r2SCAN+SOC predicts that D022 InPd3 has a density of states within about 0.2 eV of the Fermi level of 0.378 states/eV per atom and a mean Fermi velocity of 6.956 10⁵ m/s.

DFT (PBEsol) gives Be2CdS2Se2Zn [C2, No. 5] a static dielectric constant of 9.

AM05 gives 3C-silicon carbide [F-43m, No. 216] ((110) biaxial strain, ε = +1.5%) a volume of 11 Å³/atom. Measurements on unstrained SiC (F-43m) find a volume of 10.35 Å³/atom (diffraction).

LDA+SOC predicts that intermetallic Cu5Al [P-62m, No. 189] has a density of states within about 0.2 eV of the Fermi level of 0.289 states/eV per atom.

HSE06 hybrid DFT gives zincblende gallium nitride [F-43m, No. 216] (pressure: 6 GPa) a calculated smallest direct gap of 3.215 eV. Measurements on GaN (β, F-43m) at ambient pressure find a band gap of 3.23 eV (300 K, direct).

PET-OMat-S (machine-learned potential) predicts that Nb3W4Mo [P4/mmm] has a volume of 17 Å³/atom.

r2SCAN meta-GGA predicts that cesium potassium silver telluride (CsKAg2Te2) [P-3m1, No. 164] has a formation energy of -0.8 eV/atom.

HSE06 hybrid DFT gives barium lanthanum indium nitride (BaLa2InN) [P4/mmm, No. 123] a lowest optical phonon at the zone centre (negative if imaginary) of -110.6 cm⁻¹.

DFT (PBEsol) gives CdSeTe3Zn3 [Pmm2, No. 25] (remark: doubtful) a static dielectric constant of 12.

HSE06 hybrid DFT predicts that ordered Ge0.2Si0.8C [Imm2, No. 44] (remark: doubtful) has a hole mass (harmonic mean over directions) of 0.506 m_e.

DFT (PBEsol) gives Ag2SiTe3 [P21/c, No. 14] (remark: doubtful) a hole mass (harmonic mean over directions) of 0.569 m_e.

DFT-LDA predicts that CNbSnZr [P-3m1, No. 164] has a formation energy of -0.7 eV/atom.

DFT (PBEsol) predicts that MgGaAlSe3Te [P1] has a bulk modulus of 34 GPa.

DSH gives Ca4Bi2O [I4/mmm] (+3% shear strain between [100] and [001]) a calculated smallest direct gap of 2.037 eV.

MACE-MPA-0 (machine-learned potential) gives intermetallic Y3CuZn2 [P4/mmm, No. 123] an elastic constant C44 of 41.25 GPa, a Poisson's ratio (Hill average) of 0.276, a longitudinal speed of sound in a polycrystal of 4.284 km/s, a transverse speed of sound in a polycrystal of 2.382 km/s and an elastic Debye temperature of 280.5 K.

HSE06 hybrid DFT predicts that Na2CsNbO4 [I-42m] has a volume of 18 Å³/atom.

DFT (PBEsol) gives BN3Zn3 [P4/mmm, No. 123] a density of states within about 0.2 eV of the Fermi level of 0.068 states/eV per atom, an elastic constant C11 of 285.5 GPa, an elastic constant C12 of 81.68 GPa, an elastic constant C13 of 84.02 GPa, an elastic constant C33 of 277.8 GPa and an elastic constant C44 of 18.90 GPa.

TASK gives IMgNSr [P-6m2, No. 187] (remark: doubtful) a hole mass (harmonic mean over directions) of 3.931 m_e.

r2SCAN meta-GGA predicts that barium calcium iridium germanide (BaCaIr2Ge6) [Amm2, No. 38] (pressure: 9 GPa) has a longest distance from Ca to its first shell of neighbours of 3.434 Å and a change in volume of -7.624 %.

PET-OMat-S (machine-learned potential) predicts that cadmium mercury zinc telluride (CdHgZn2Te4) [I-4, No. 82] has a shear modulus (Hill average) of 17.38 GPa, a Young's modulus (Hill average) of 45.22 GPa, an elastic constant C11 of 52.40 GPa, an elastic constant C12 of 31.20 GPa, an elastic constant C13 of 30.61 GPa and an elastic constant C33 of 50.99 GPa.

HSE06 hybrid DFT gives AlInGa2S4Se2 [P1] (+1.6% uniaxial strain along [010]) a volume of 25 Å³/atom.

HSE06 hybrid DFT gives K2NiF4-type Rb2MgF4 [I4/mmm] (+1% uniaxial strain along [100]) (remark: without LO-TO splitting) a highest zone-center phonon frequency of 422 cm-1.

vdW-DF3-opt1 gives intermetallic BaHfIrAl [F-43m, No. 216] a formation energy of 0.0 eV/atom.

PET-MAD-S 1.6 (machine-learned potential) gives platinum rhodium boride (PtRhB2) [I-4m2, No. 119] (pressure: 4.5 GPa) (remark: without LO-TO splitting) a highest zone-center phonon frequency of 890 cm-1.

DFT (PBEsol) predicts that intermetallic Ba2Pt3 [P-3m1, No. 164] has a bulk modulus of 32 GPa.

HSE06 hybrid DFT gives TaNb2N3 [P4/mmm] a volume of 13 Å³/atom.

WC gives intermetallic CaLaIr [I4mm, No. 107] (remark: doubtful) a density of states within about 0.2 eV of the Fermi level of 0.683 states/eV per atom and a mean Fermi velocity of 2.377 10⁵ m/s.

HSE06 hybrid DFT gives AsGeMgO8Sb [Cm, No. 8] a formation energy of -1.5 eV/atom.

HSE06+D3 predicts that dry ice (carbon dioxide) (pressure: 2 GPa) (remark: without LO-TO splitting) has a highest zone-center phonon frequency of 2467 cm-1. When CO2 (alpha-CO2 (cubic), Pa-3) is measured, the highest zone-centre phonon is 2344 cm⁻¹ (film, 65 K, infrared transmission spectroscopy).

rSCAN gives scandium vanadium fluoride (ScVF6) [Fm-3m, No. 225] (remark: doubtful: it includes the strain energy of another functional's geometry) an energy of mixing from VF3 and ScF3 in the Pm-3m structure of 22.59 meV/atom.

r2SCAN meta-GGA gives hafnium nitride [P63/mmc, No. 194] a density of 13.76 g/cm³, a mean distance to the nearest neighbour of 2.266 Å, a lattice constant a of 3.143 Å, a lattice constant c of 5.431 Å and a mean distance from Hf to its 6 nearest neighbours of 2.266 Å. Experimentally, HfN (cubic, Fm-3m) has a density of 13.9 g/cm³.

r2SCAN-L predicts that AlAsGa4N4 [I-4m2, No. 119] (pressure: 20 GPa) has a volume of 12 Å³/atom.